Computed values

[PBE0] AlO3Si [P-31m, #162]: calculated minimum vertical gap between the valence and conduction bands = 7.94 eV, volumetric mass density = 3.19 g/cm3, energy above the lowest-energy combination of other phases = 84 meV/atom
[r2SCAN] NaPd5Si2 [I4/mmm], (001) surface: surface formation energy = 0.96 J/m2
[r2SCAN] ErTaO4 (erbium orthotantalate) [P2/c, #13]: average volume per atom = 12.0 A^3/atom; vs observed: volume = 12.17 Å³/atom (diffraction)
[r2SCAN] Hf6NiGa2 [P-62m], (21-30) surface, no spin: surface formation energy = 2.07 J/m2
[r2SCAN+U] CrO6PtSb [P4_2nm, #102], (110) surface: VBM depth below vacuum = 6.94 eV
[r2SCAN] FeCo3Ni3 [R3]: E_AFM − EFM at the same geometry = 131.3 meV per magnetic atom, change in ferromagnetic stabilization energy per 1% increase in volume = -0.60 meV per magnetic atom, relative volume excess of the ferromagnetic state over the antiparallel spin state = -0.42 %, ratio of magnetic moment magnitudes, parallel to antiparallel spin order = 1.11
[r2SCAN+U] LiNbO3-type lithium metatantalate: enthalpy of formation = -3.04 eV atom⁻¹; vs observed: formation enthalpy = -1416 kJ/mol (rhombohedral, powder, 298 K, oxide melt solution calorimetry with thermochemical cycle)
[r2SCAN+rVV10] Br4Li2Mg [Cmmm, #65]: modulus of rigidity = 16 GPa, Young's modulus (Y) = 40 GPa
[r2SCAN+U] Li4Ni3O3F4 [I4/mmm], (001) surface: surface formation energy = 0.45 J/m2
[r2SCAN] NiPt6Ti [P4/mmm, #123], (111) surface: surface formation energy = 2.17 J/m2
[r2SCAN+rVV10] Mg3SeTe2 [Cc, #9]: enthalpy of formation = -1.16 eV atom⁻¹
[r2SCAN] Ag6AuIn [P-6m2, #187]: volumetric mass density = 11.18 g/cm3, energy above the lowest-energy combination of other phases = 21 meV/atom, E_coh = 2.93 eV atom⁻¹, DOS at the Fermi level = 0.23 per eV per atom
[HSE06] Ge7SiTe8 [Fm-3m] (remark: without spin-orbit coupling): calculated electronic band gap = 0.06 eV
[r2SCAN+DMFT at 600 K with a fixed double counting, paramagnetic] Co4Pt [I4/m, #87]: PM-state E_gap (DMFT) = 0.0 eV, instantaneous local moment from dynamical mean-field theory = 1.589 μB, long-time local moment from DMFT = 0.68 μB
[HSE06] BaCuErSe3 [Cmcm, #63]: volumetric mass density = 6.53 g/cm3, energy above the lowest-energy combination of other phases = -56 meV/atom
[r2SCAN] BaCaMgP2 [Cmc2_1, #36]: bulk modulus B0 = 47 GPa
[r2SCAN+rVV10] B2BaS4 [Cc, #9]: average volume per atom = 21.0 A^3/atom; vs observed: volume = 20.99 Å³/atom (diffraction)
[r2SCAN+rVV10] Li2S3Sn [C2/c, #15]: volumetric mass density = 3.53 g/cm3, energy above the lowest-energy combination of other phases = -23 meV/atom, E_coh = 3.72 eV atom⁻¹; vs observed: density = 3.507 g/cm³ (monoclinic, X-ray density)
[r2SCAN] Co5Ga2Mn [I4/mmm, #139], (101) surface: surface formation energy = 2.05 J/m2
[r2SCAN] Mg(OH)F (magnesium hydroxide fluoride) [Pnma, #62]: modulus of rigidity = 50 GPa, Young's modulus (Y) = 122 GPa
[r2SCAN+rVV10] Ti5In2Sb [I4/mcm]: enthalpy of formation = -0.27 eV atom⁻¹
[r2SCAN] β-Zn2V2O7 [C2/m]: volumetric mass density = 4.30 g/cm3, energy above the lowest-energy combination of other phases = 23 meV/atom, E_coh = 5.15 eV atom⁻¹
[r2SCAN] HfO3Ra [Pm-3m, #221]: average volume per atom = 15.0 A^3/atom
[HSE06] ScVO3 [R-3]: calculated electronic band gap = 2.97 eV
[r2SCAN] C2Hf2Zr [R-3m, #166]: average volume per atom = 15.2 A^3/atom
[r2SCAN] AlGe6SiTi4 [Pmm2, #25]: enthalpy of formation = -0.45 eV atom⁻¹
[r2SCAN+DMFT at 600 K with a fixed double counting] Co2B [I4/mcm], double counting: fixed, kelvin: 600: DMFT magnetic-ion character of the band-edge states (lesser of the two edge values, 0 if there is no gap or a broad band defines it) = 0.00 %
[r2SCAN+rVV10] AgCdGaTe3 [Cm, #8]: magnetization M = 0.00 μB per atom
[r2SCAN] MnNdSi [P4/nmm, #129]: average volume per atom = 21.0 A^3/atom
[HSE06] CuScSe2 [I-42d, #122]: calculated electronic band gap = 2.10 eV
[r2SCAN] Al4CoFe3 [P4/mmm, #123]: volumetric mass density = 5.66 g/cm3, energy above the lowest-energy combination of other phases = 15 meV/atom, E_coh = 4.44 eV atom⁻¹, DOS at the Fermi level = 0.23 per eV per atom
[r2SCAN] Al2Ca3Ge2 [Immm, #71]: average volume per atom = 24.8 A^3/atom